First-principles data

[r2SCAN+D3(BJ)] P (Cmce): volume per atom = 19.4 Å³ per atom [expt.: volume = 19.03 Å³/atom (293 K, diffraction)]